DFT results

[r²SCAN] KCo3O6 (Pmm2): elastic shear modulus = 30 GPa, modulus of elasticity = 78 GPa
[HSE06] triclinic BeB₂O₄ (P1): theoretical band gap = 9.72 eV
[r2SCAN+rVV10] (022̄1)-oriented rhombohedral LaBN₂ surface (R3̄c): surface energy per unit area = 1.60 J/m^2
[r²SCAN] Ba2La2CuO3N2 (Immm): heat of formation = -1.98 eV/atom
[r²SCAN] cubic LiRhAl₂ (Fm3̄m): density ρ = 5.05 g/cm³, decomposition energy (negative if stable) = -30 meV atom⁻¹, cohesive energy = 4.29 eV/atom, D(E_F) = 0.35 per eV per atom
[r²SCAN] monoclinic Cu₃MgGaGeO₆ (C2): density ρ = 5.77 g/cm³, decomposition energy (negative if stable) = -6 meV atom⁻¹, cohesive energy = 4.69 eV/atom
[r²SCAN] tetragonal TiCuZn₂ (P4/mmm): heat of formation = -0.14 eV/atom
[r²SCAN] CrB-type YSi: elastic shear modulus = 70 GPa, modulus of elasticity = 168 GPa
[the study of adsorption in HSE06+D4 (starting from r2SCAN+rVV10's structures)] (100)-oriented monoclinic Sr₅N₃ surface (C2/m): H* adsorption energy ΔE_ads (hybrid DFT, HSE06+D4) = -1.54 eV
[r²SCAN] monoclinic Ca₄Ga₇AlO₁₆ (P2₁): heat of formation = -2.57 eV/atom
[r²SCAN] Li2MgMo6Se8 (P1): heat of formation = -0.85 eV/atom
[r2SCAN+rVV10] monoclinic Tl₅Cu₄Sc₁₀S₂₀ (P2/m): average surface energy of the equilibrium crystal shape = 0.41 J/m^2, percentage of total facet area from the dominant form in the equilibrium morphology = 58 %, flatness of the equilibrium crystal shape = 2.71, elongation of the equilibrium morphology = 1.08, sphericity Ψ of the equilibrium particle shape = 0.73, formation energy of a 5-nanometer particle = -1.478 eV/atom
[r²SCAN] tetragonal CsPdCu₅P₂ (P4/mmm): heat of formation = -0.25 eV/atom
[r²SCAN] VCrB3 (Cmcm): maximum atomic magnetic moment μ_max = 1.67 μ_B, magnetization = 0.00 T, magnitude of the spin polarization at the Fermi level = 0.00 %, lowest energy among non-FM spin configurations, referenced to FM = -19 meV per magnetic atom
[r²SCAN] monoclinic MgSc₄Al₆O₁₆ (C2): electronic contribution to the dielectric constant from r2SCAN = 3.44
[r2SCAN+rVV10] orthorhombic YRhO₃ (Pnma): heat of formation = -2.51 eV/atom
[r²SCAN] SrCa2SiO5 (P21/c): density ρ = 3.68 g/cm³, decomposition energy (negative if stable) = 27 meV atom⁻¹, cohesive energy = 6.02 eV/atom
[r²SCAN] orthorhombic SmRu₂Si₂ (Pnma): heat of formation = -0.88 eV/atom
[r²SCAN] SrMgSi (P4/nmm): average volume per atom = 25.8 A^3/atom
[r²SCAN] (100)-oriented tetragonal SnGe₂₅Si₁₄ surface (P4̄): surface energy per unit area = 1.26 J/m^2
[r²SCAN] cubic YMgCu₄ (F4̄3m): heat of formation = -0.22 eV/atom
[HSEsol] cubic HgGa₂O₄ (Fd3̄m): heat of formation = -1.53 eV/atom
[r2SCAN+rVV10] (001)-oriented orthorhombic Tl₂CuVSe₄ surface (Fddd): ionization potential (IP) = 5.04 eV
[HSE06] monoclinic Ag₃Al₅S₉ (Cc): theoretical E_g^dir = 3.09 eV
[r²SCAN] orthorhombic Ca₉As₂Se₆ (Cmcm): magnetic moment per atom = 0.00 μB/atom
[r²SCAN] monoclinic Ta₃Ru₈Sn₅ (C2/m): average volume per atom = 16.3 A^3/atom
[a learned potential, on slabs that it relaxed and DFT didn't] Sr5Ta4O15 (P-3c1): weighted surface energy ⟨γ⟩ from the Wulff construction (slabs optimised with an ML potential, not with DFT) = 1.22 J/m^2, percentage area of the dominant form in the equilibrium habit, from slabs optimised with a machine-learned interatomic potential and not DFT = 29 %, Wulff shape flatness (MLIP-relaxed slabs, no DFT relaxation) = 1.34, Wulff shape elongation (MLIP-relaxed slabs, no DFT relaxation) = 1, Wulff particle sphericity Ψ (surface slabs relaxed by a machine-learning force field, not DFT) = 0.93
[r²SCAN] Ba6Zn2MnHfMo2O18 (Immm): heat of formation = -2.75 eV/atom
[r²SCAN] triclinic Mg₂WMo₅Se₈ (P1): bulk modulus B = 59 GPa
[r²SCAN] cubic Co₃CdN (Pm3̄m): average volume per atom = 11.2 A^3/atom; vs experiment: volume = 11.34 Å³/atom (diffraction)
[HSE06] monoclinic BaCaAgIO₆ (Cm): heat of formation = -1.47 eV/atom
[r²SCAN] CaNi4B (P6/mmm), (10-11) surface, no spin: vacuum work function = 3.59 eV